We ran vdW-DF-C09 on Mg3Pb5O8 (space group #44) (remark: doubtful: it relaxed to a cell whose proportions differ from the given one's by over 8%) and found that its hole effective mass (harmonic mean over directions) is 4.359 m₀.
When W3NbS4Te4 (space group #6) (-1.2% (010) biaxial strain) is calculated with rev-vdW-DF2, the calculated band gap is 0.00 eV.
We ran DFT (PBEsol) on rock-salt ScP (space group #225) (pressure: 4 GPa) and found that its DOS within ~0.2 eV of E_F is 0.132 states/eV per atom.
We ran SevenNet-l3i5 (machine-learned potential) on RuRhAl2 (space group #10) (P2/m site ordering) and found that its transverse sound velocity v_t of the polycrystalline aggregate is 3.044 km s⁻¹ and its Debye temperature derived from elastic moduli is 427.4 K.
When Cs2LiFeF6 (space group #164) is calculated with r2SCAN meta-GGA, the calculated band gap is 2.68 eV.
We ran r2SCAN meta-GGA on TiSiO4 (space group #5) (remark: doubtful: it includes the strain energy of another functional's geometry) and found that its formation energy per atom is -3.10 eV/atom.
We ran optB88-vdW on LuGaN2 (space group #166) and found that its formation energy per atom is -1.06 eV/atom.
As measured, In2O3 (R-3c) has a volume of 12.61 Å³/atom (diffraction). We ran r2SCAN meta-GGA on corundum-type In2O3 and found that its average volume per atom is 12.8 Å³/atom.
When LaAlO3 (R-3c) is measured, the electronic permittivity is 4.51 (perovskite, single crystal, FTIR reflectivity with factorized TO-LO fit) and the refractive index is 2 (single crystal, at 611 nm). We ran DFT (PBEsol) on rhombohedral LaAlO3 (space group #167) and found that its lowest optical phonon frequency at Γ (imaginary shown as negative) is 26.42 1/cm, its ⟨ε_∞⟩ is 4.755, its mean long-wavelength refractive index is 2.180 and its birefringence (n_e − n_o) is -0.018.
When NaLaFeTaO6 (space group #216) is calculated with r2SCAN meta-GGA, the highest spin moment of any atom is 4.141 Bohr magnetons.
When InGaAlAs3 (space group #156) is calculated with PET-MAD-S 1.6 (machine-learned potential), the VRH shear modulus G is 34.28 GPa, the VRH Young's modulus is 86.86 GPa, the c11 is 110.3 GPa, the c12 is 43.08 GPa, the c13 is 29.04 GPa and the c33 is 136.3 GPa.
We ran DFT (PBEsol) on Ti3Mo3SiGe2 (space group #189) (same cell size and shape as Ti3Co3SiGe2) and found that its DOS at E_F is 0.936 states/eV per atom.
When 27R-SiC (space group #160) (-1.6% uniaxial deformation along [11-20]) is calculated with DFT (PBEsol), the average lateral strain is 0.240 %.
When a nanosheet of SnSeTe (in-plane ε_xx = ε_yy = +2.4%) is calculated with DFT-LDA (remark: doubtful), the work function φ is 5.39 eV.
When LaMnF7 (space group #4) is calculated with PBE+U, the average volume per atom is 15.7 Å³/atom.
Measurements on YN (cubic, Fm-3m) find a formation enthalpy of -299.2 kJ/mol (298 K). When YN (space group P-6m2) is calculated with DFT (PBEsol), the formation energy per atom is -1.41 eV/atom.
We ran r2SCAN meta-GGA on Nb4CN2 (space group #139) (+0.75% (001) biaxial strain) and found that its DOS within ~0.2 eV of E_F is 0.441 states/eV per atom, its strain-induced change in total energy is 2.593 meV atom⁻¹ and its half-trace of the in-plane stress tensor (compression negative) is 4.570 GPa.
When ordered In0.5Ga0.5Se0.5Te0.5 (space group #8) is calculated with TPSS (remark: doubtful: it includes the strain energy of another functional's geometry), the formation energy per atom is -0.31 eV/atom.
We ran DFT (PBE) on LaRu3GeSi (space group #194) (remark: doubtful: it includes the strain energy of another functional's geometry) and found that its formation energy per atom is -0.50 eV/atom.
When ordered InTe0.5Se0.25S0.25 (space group #156) is calculated with HSE06@PBE (remark: doubtful: the step to a band edge, which was taken from another method's bands, may not hold here), the calculated band gap is 0.00 eV.
We ran optB88-vdW on BN (space group P63/mmc) (+2.4% biaxial strain in the (0001) plane) and found that its CBM effective mass is 0.49 m₀.
We ran r2SCAN+D3(BJ) on HgGaSeTe (space group #187) (remark: doubtful: it includes the strain energy of another functional's geometry) and found that its formation energy per atom is -0.21 eV/atom.
When ordered InSb0.5As0.5 (space group #115) is calculated with DFT (PBEsol), the average volume per atom is 31.4 Å³/atom.
We ran r2SCAN+D3(BJ) on CdSnO2 (space group #99) (remark: without LO-TO splitting) and found that its maximum zone-center phonon frequency (no LO-TO splitting) is 502 1/cm.
We ran PET-OMat-S (machine-learned potential) on ordered InP0.5Sb0.5 (space group #166) and found that its VRH shear modulus G is 18.54 GPa, its VRH Young's modulus is 49.49 GPa, its c11 is 81.68 GPa, its c12 is 37.05 GPa, its c13 is 36.99 GPa and its c33 is 65.61 GPa.
When low quartz (SiO2) (-1% uniaxial deformation along [0001]) is calculated with DFT (PBEsol), the strain-induced change in total energy is 0.503 meV atom⁻¹ and the σ (uniaxial, tension positive) is -0.911 GPa.
When Pb2SnTiO6 (space group #123) is calculated with DFT (PBEsol) (remark: doubtful), the CBM effective mass is 0.71 m₀.
We ran r2SCAN meta-GGA on In2AlSb3 (space group P3m1) and found that its calculated band gap is 0.54 eV.
We ran DFT (PBEsol) on Ga3AlN4 (space group P-4m2) (remark: without LO-TO splitting) and found that its maximum zone-center phonon frequency (no LO-TO splitting) is 752 1/cm.
We ran SevenNet-0 (machine-learned potential) on SrFe2ZrO6 (space group P4/mmm) (at 6 GPa) and found that its average volume per atom is 11.2 Å³/atom.
When unstrained C (diamond, Fd-3m) is measured, the smallest direct gap is 7.3 eV (298 K). We ran r2SCAN meta-GGA on cubic diamond (C) (+1.5% uniaxial deformation along [001]) and found that its calculated smallest valence-to-conduction band gap at the same k-point is 5.654 eV.
When CdCuS2 (space group #160) (same cell size and shape as CdMnS2) is calculated with DFT (PBE), the DOS within ~0.2 eV of E_F is 0.727 states/eV per atom and the average Fermi velocity is 3.048 10⁵ m/s.